First-principles data

Q: What does r²SCAN give for ZnSi [P21/m]?
A: The average Zn-site bond length (6 nearest neighbors) is 2.607 Å.

Q: What does optPBE-vdW give for TiV3Mo2Ru2N4 [No. 5]?
A: The calculated band gap is 0.00 eV.

Q: What does r²SCAN give for 10H-SiC [No. 156] (under an applied pressure of 4 GPa)?
A: The average volume per atom is 10.2 A^3/atom.
In experiments on SiC (P3m1) at ambient pressure, the volume is 10.34 Å³/atom (diffraction).

Q: What does r²SCAN give for Ca2SeTe [No. 123]?
A: The calculated band gap is 2.16 eV.

Q: What does PBEsol+SOC give for B2 VFe?
A: The N(E) within ~0.4 eV of EF is 1.316 states/eV per atom, the maximum local spin moment is 1.376 Bohr magnetons and the max. abs. orbital moment on a single atom is 0.028 Bohr magnetons.
Experimentally, it has an ordered moment of 0.91 μB (for Fe, ordered alloy, average Fe moment).

Q: What does GGA-PBEsol give for LaAg2Al2 [No. 139]?
A: The calculated band gap is 0.00 eV.

Q: What does HSE give for Cu4As [I4/m] (-2.4% uniaxial strain along [110])?
A: The calculated band gap is 0.00 eV.

Task: estimate the r²SCAN result for Zr2Si3C4Ge [R3m] (at 6 GPa) (remark: doubtful: two programs disagree under PBEsol).
Answer: length of lattice vector c 42.55 Å

Task: estimate the revTPSS result for Ba2BeN2 [No. 139] (uniaxially strained by -1.5% along [100]).
Answer: calculated band gap 0.74 eV

Q: What does GGA-PBEsol give for SrCu2Cd [No. 166]?
A: The elastic modulus C13 is 18.79 GPa, the elastic modulus C33 is 63.25 GPa, the elastic modulus C44 is 13.89 GPa, the direction-averaged Drude plasma frequency is 5.894 eV, the free-carrier plasma energy in the ab plane is 6.690 eV and the unscreened plasma frequency along c is 3.836 eV.

Task: estimate the r²SCAN result for SrCa3Zn2 [No. 99].
Answer: heat of formation -0.15 eV per atom

Q: What does HSE give for LiY4Zn2Al [No. 166]?
A: The heat of formation is -0.32 eV per atom.

Task: estimate the r²SCAN result for Rb3TlCl4 [No. 139].
Answer: calculated band gap 4.26 eV

Q: What does SCAN give for Ni3PdGa8 [Pm-3m] (remark: doubtful)?
A: The N(E) within ~0.4 eV of EF is 0.342 states/eV per atom.

Task: estimate the r²SCANh result for InGa3PSb3 [No. 25].
Answer: calculated direct gap Eg,dir 0.632 eV

Task: estimate the HSE result for Li4RaSb2 [No. 166].
Answer: calculated band gap 1.01 eV

Task: estimate the PET-OMAD-S (machine-learned potential) result for CdSnPAs [No. 160] (remark: without LO-TO splitting).
Answer: highest optical phonon frequency at Γ 323 cm^-1

Q: What does LDA give for PbTe [No. 194] (uniaxially strained by -1.6% along [11-20]) (remark: without LO-TO splitting)?
A: The highest optical phonon frequency at Γ is 112 cm^-1.
In the lab, unstrained PbTe (rocksalt, Fm-3m) shows a highest zone-centre phonon of 25.81 cm⁻¹ (single crystal, 100 K, inelastic neutron scattering).

Task: estimate the rev-vdW-DF2 result for Zr2CoSi2 [C2/m] (-1% uniaxial strain along [100]).
Answer: N(E) within ~0.2 eV of EF 0.713 states/eV per atom

Q: What does GGA-PBEsol give for MgYNS [No. 123]?
A: The average electron effective mass is 0.31 m0.

Q: What does GAM give for Sc2Ag3 [I4/mmm]?
A: The lowest zone-center optical phonon frequency (negative if imaginary) is 93.94 cm^-1.

Q: What does GGA-PBEsol give for CaPtNiGa2 [No. 119] (remark: without LO-TO splitting)?
A: The highest optical phonon frequency at Γ is 242 cm^-1.

Q: What does GGA-PBEsol give for CoCrF6 [No. 148] (remark: not the ground state)?
A: The transverse elastic wave velocity in the polycrystal is 3.023 km s⁻¹ and the θD from elastic constants is 428.9 K.

Task: estimate the OFR2 result for HfZrNi4B4 [No. 65].
Answer: N(E) within ~0.4 eV of EF 0.553 states/eV per atom

Task: estimate the r²SCAN result for ScRu2P2 [No. 139].
Answer: heat of formation -1.05 eV per atom

Task: estimate the GGA-PBEsol result for Ge6MoWCo4 [No. 139] (remark: without LO-TO splitting).
Answer: highest optical phonon frequency at Γ 237 cm^-1

Q: What does MACE-MPA-0+D3(BJ) (machine-learned potential) give for InGa4As2Sb3 [No. 44] (remark: without LO-TO splitting)?
A: The highest optical phonon frequency at Γ is 239 cm^-1.

Task: estimate the PBEsol+DMFT result for ZrTi2AgN [P4/mmm] (+1% uniaxial strain along [110]).
Answer: calculated band gap 0.00 eV

Task: estimate the r²SCAN result for Y2NBi [No. 129].
Answer: bulk elastic modulus 76 GPa

Q: What does r²SCAN+rVV10 give for Ba2Ni2SnSbGe4 [No. 38]?
A: The N(E) within ~0.2 eV of EF is 0.350 states/eV per atom.

Task: estimate the GGA-PBEsol result for GeO2 [No. 14] (with the lattice vectors of TiO2) (remark: doubtful).
Answer: εs 44.8
Experimentally, unstrained GeO2 (P42/mnm) has a static permittivity of 14.5 (single crystal, in the basal plane, infrared reflectance).

Q: What does AM05 give for TiMoGe2Si2 [No. 38]?
A: The N(E) within ~0.2 eV of EF is 0.418 states/eV per atom.